NaCl-type GdN: theory against experiment

Density
- calculated, r²SCAN+rVV10: 9.33 g/cm³
- calculated, GGA-PBEsol: 9.525 g/cm³
- calculated, r²SCAN: 9.24 g/cm³
- calculated, GGA-PBE: 9.186 g/cm³
- calculated, LDA: 9.743 g/cm³
- measured: 9.1 g/cm³ (NaCl type)
- measured: 9.14 g/cm³ (cubic)
- measured: 9.105 g/cm³ (NaCl type)

Net moment
- calculated, PBE0: 3.5 μB/atom
- calculated, GGA-PBEsol: 3.499 μB/atom
- calculated, HSEsol: 3.5 μB/atom
- calculated, PBE+D3: 3.5 μB/atom
- calculated, LDA: 3.497 μB/atom
- calculated, PW91: 3.499 μB/atom
- calculated, vdW-DF3-opt2: 3.5 μB/atom
- calculated, GGA-PBE: 3.5 μB/atom
- calculated, r²SCAN+D4: 3.5 μB/atom
- calculated, r²SCAN: 3.5 μB/atom
- calculated, HSE06: 3.5 μB/atom
- calculated, revPBE: 3.5 μB/atom
- calculated, PBE+U: 3.5 μB/atom
- calculated, LAK: 3.5 μB/atom
- measured: 3.3 μB (saturation moment per atom, 0 K)
- measured: 3.5 μB (saturation moment per atom)

Lattice constant a
- calculated, GGA-PBE: 4.984 Å
- calculated, r²SCAN0: 4.978 Å
- calculated, RPBE: 5.023 Å
- calculated, LDA: 4.881 Å
- calculated, HSE06: 4.977 Å
- calculated, r²SCAN: 4.974 Å
- calculated, BLYP: 5.046 Å
- calculated, optB86b-vdW: 4.957 Å
- calculated, GGA-PBEsol: 4.925 Å
- calculated, r²SCAN+D3: 4.953 Å
- calculated, rev-vdW-DF2: 4.961 Å
- calculated, PBE0: 4.979 Å
- calculated, rVV10: 5.012 Å
- calculated, optB88-vdW: 4.978 Å
- measured: 4.974 Å
- measured: 4.999 Å

Formation energy
- calculated, BEEF-vdW: -1.531 eV/atom
- calculated, r²SCAN0: -1.746 eV/atom
- calculated, GGA-PBE: -1.559 eV/atom
- calculated, PBE0: -1.613 eV/atom
- calculated, GGA-PBEsol: -1.717 eV/atom
- calculated, HSE06: -1.601 eV/atom
- calculated, r²SCAN+D4: -1.858 eV/atom
- calculated, HSE06+D3: -1.8 eV/atom
- calculated, AM05: -1.601 eV/atom
- calculated, revPBE: -1.417 eV/atom
- calculated, r²SCAN: -1.779 eV/atom
- calculated, B3LYP: -1.672 eV/atom
- calculated, LDA: -1.896 eV/atom
- calculated, SevenNet-0 (machine-learned potential): -1.606 eV/atom
- measured: -331 kJ/mol, or -1.72 eV/atom (formation enthalpy, rock salt)

Volume
- calculated, r²SCAN+D3: 15.19 Å³/atom
- calculated, r²SCAN+D4: 15.25 Å³/atom
- calculated, AM05: 14.94 Å³/atom
- calculated, RPBE: 15.85 Å³/atom
- calculated, r²SCAN: 15.38 Å³/atom
- calculated, HSE06+D3: 14.85 Å³/atom
- calculated, SevenNet-l3i5 (machine-learned potential): 15.52 Å³/atom
- calculated, GGA-PBEsol: 14.93 Å³/atom
- calculated, PBE0: 15.42 Å³/atom
- calculated, HSE06: 15.41 Å³/atom
- calculated, PBE+D3: 15.05 Å³/atom
- calculated, GGA-PBE: 15.48 Å³/atom
- calculated, LDA: 14.54 Å³/atom
- calculated, r²SCAN+D3(BJ): 15.19 Å³/atom
- measured: 15.62 Å³/atom (diffraction)